Calculated properties

According to GGA-PBE, monoclinic SnGeSiN4 in Pm (+1% (001) biaxial strain) has a volume of 13 Å³ per atom.

According to PET-OMat-S+D3(BJ) (machine-learned potential), ScGa3O6 in Cm (+1% biaxial strain in the (001) plane) has a volume of 12 Å³ per atom.

At the SevenNet-0 (machine-learned potential) level, 3C-silicon carbide in F-43m shows a volume of 10 Å³ per atom. Experiment gives SiC (F-43m) a volume of 10.35 Å³/atom (diffraction).

At the GGA-PBEsol level, rhombohedral ordered Ge0.25Si0.75 in R-3m shows a volume of 21 Å³ per atom.

According to SCAN, tetragonal HfWO4 (hafnium tungsten oxide) in P4/mmm ([001] axis strained uniaxially by +1.5%) has a density of states within about 0.2 eV of the Fermi level of 0.719 states/eV per atom.

According to GGA-PBEsol, CuGaO2 in R3m (+1% uniaxial strain along [1-100], other dimensions held) has a density of states within about 0.2 eV of the Fermi level of 0.358 states/eV per atom, a mean Fermi velocity of 1.814 10⁵ m/s, an energy relative to the unstrained cell of 0.509 meV/atom and a uniaxial stress, positive in tension of 1.826 GPa.

According to PET-OMat-S+D3(BJ) (machine-learned potential), rhombohedral Na2SnTeO6 in R-3 has a bulk modulus of 140 GPa.

At the r²SCAN level, γ-cobalt orthosilicate shows a magnetic moment of 0.9 μB per atom.

At the GGA-PBEsol level, hexagonal InScO2 (indium scandium oxide) in P6_3/mmc shows a density of 5.618 g/cm³, a mean distance to the nearest neighbour of 2.138 Å, a lattice constant a of 3.146 Å, a lattice constant c of 13.23 Å and a mean distance from the Sc site to its 6 nearest neighbours of 2.101 Å.

At the GGA-PBE level, Sn2Pd3Ge in R-3m shows a volume of 19 Å³ per atom.

According to GGA-PBEsol, cubic Fe3Zn intermetallic in Pm-3m has a magnetic moment of 1.7 μB per atom.

According to GGA-PBEsol, InAlN2 in R-3m (+1% biaxial strain in the (0001) plane) (remark: without LO-TO splitting) has a highest zone-center phonon of 594 cm⁻¹.

According to rev-vdW-DF2, trigonal Ga4AlBN6 in P3m1 has a computed band gap of 2.4 eV.

At the PET-OMat-S (machine-learned potential) level, trigonal ZrMoN2 (zirconium molybdenum nitride) in P-3m1 ([0001] axis strained uniaxially by -1%) shows an energy relative to the unstrained cell of 1.154 meV/atom and a uniaxial stress, positive in tension of -3.260 GPa.

At the EAM (force field) level, cubic MgAg2 intermetallic in Fd-3m shows a longitudinal speed of sound in a polycrystal of 4.114 km/s, a transverse speed of sound in a polycrystal of 2.007 km/s and an elastic Debye temperature of 249.2 K.

At the PET-OMAD-S (machine-learned potential) level, rhombohedral ordered Cd0.5Hg0.5S in R3m shows a volume of 25 Å³ per atom.